Calculated properties

crystal, symmetry, case, functional, remark, result, experimental value
rutile-type F₂Fe, -, "+2% (001) biaxial strain, out-of-plane dimension fixed", WC, -, largest atomic spin magnetic moment 3.778 μ_B, "unstrained F2Fe (rutile, P42/mnm): ordered moment = 4.05 μB (powder, for Fe, neutron diffraction)"
Mn₂S₄Sn, "Cmmm, #65", "+2.4% (001) biaxial strain, out-of-plane dimension fixed", r2SCAN, -, largest atomic spin magnetic moment 4.341 μ_B, -
B₄C₂Gd₂Rh₉, "P6/mmm, #191", -, PBE+U, -, largest atomic spin magnetic moment 6.900 μ_B, -
F₉Fe₂K₃Li, "P4/mmm, #123", -, r2SCAN, -, largest atomic spin magnetic moment 4.040 μ_B, -
cubic spinel CuO₄Rh₂, -, (001)-plane biaxial strain: +0.5%, PBEsol, -, largest atomic spin magnetic moment 0.208 μ_B; strain energy E_s 0.066 meV per atom; direction-averaged in-plane stress σ_ip (positive for tension) 0.334 GPa, "CuO4Rh2 (I41/amd): ordered moment = 0.56 μB (for Cu, reduced by quantum fluctuations, at 4 K, by neutron diffraction, on a powder)"
NiO, "R3̄m, #166", uniaxial strain ∥ [0001]: -1.2%, LDA, -, largest atomic spin magnetic moment 1.162 μ_B, "unstrained NiO (rhombohedral, R-3m): ordered moment = 2 μB (for Ni, neutron diffraction)"
BiCa₃NiO₆, "C2/c, #15", -, PBE+U, -, largest atomic spin magnetic moment 0.990 μ_B, -
VSbO3, Cc, -, r2SCAN, -, largest atomic spin magnetic moment 1.900 μ_B, -
F₁₄MnNa₂Zr₂, "C2/m, #12", -, PBE+U, -, largest atomic spin magnetic moment 3.470 μ_B, -
double perovskite Ba₂LuO₆Ru, -, -, PBE, not the ground state, largest atomic spin magnetic moment 1.928 μ_B, "ordered moment = 2.43 μB (for Ru, with the magnetic form factor of Zr⁺, at 5 K, by neutron diffraction, on a powder)"
HfVO4, Cmmm, "+2.25% uniaxial strain along [001], other dimensions held", r2SCAN, -, largest atomic spin magnetic moment 1.028 μ_B, -
CrIn2O4, Fd-3m, -, LDA, not the ground state, largest atomic spin magnetic moment 3.305 μ_B, -
As₃Co₃Y, "Ama2, #40", -, PBE, -, largest atomic spin magnetic moment 0.000 μ_B, -
Br₄CdCo, -, "2D sheet, +1% in-plane biaxial strain", r2SCAN, -, largest atomic spin magnetic moment 2.612 μ_B, -
Fe₂MnO₄, "F4̄3m, #216", -, HSE06, -, largest atomic spin magnetic moment 4.008 μ_B, "Fe2MnO4 (spinel, Fd-3m): ordered moment = 4.6 μB (powder, for Mn, 4.2 K, mean over tetrahedral A site, about 81% Mn, rest Fe, neutron diffraction)"
FeNiO₅Sr₂, "Fmm2, #42", -, PBE+U, -, largest atomic spin magnetic moment 4.180 μ_B, -
Ba3VMn2O9, R-3m, -, r2SCAN, -, largest atomic spin magnetic moment 3.310 μ_B, -
ScCuCr2S4, P4/mmm, -, PBE, -, largest atomic spin magnetic moment 0.961 μ_B, -
Sr3VMnO8, R3m, -, PBEsol+U, -, largest atomic spin magnetic moment 1.573 μ_B, -
Cs₃Fe₂O₄, "Cmcm, #63", -, r2SCAN, -, largest atomic spin magnetic moment 3.610 μ_B, -
Rb2MnF6, Fm-3m, -, optB88-vdW+U, -, largest atomic spin magnetic moment 2.904 μ_B, -
B₆La₃Ni₈, "Fmmm, #69", -, PBE, -, largest atomic spin magnetic moment 0.000 μ_B, -
Nd2NiO4, I4/mmm, -, HSE06, "doubtful: the run may have ended in a false, metastable or unconverged electronic or spin state", largest atomic spin magnetic moment 2.810 μ_B, "Nd2NiO4 (low-temperature tetragonal (LTT) Ruddlesden-Popper, P42/ncm): ordered moment = 3.2 μB (powder, for Nd, 1.5 K, earlier experiment)"
tetragonal CoO₆Sr₂W, -, -, rSCAN, -, largest atomic spin magnetic moment 2.671 μ_B, "CoO6Sr2W (P21/c): ordered moment = 2.35 μB (powder, for Co, 4 K, neutron diffraction)"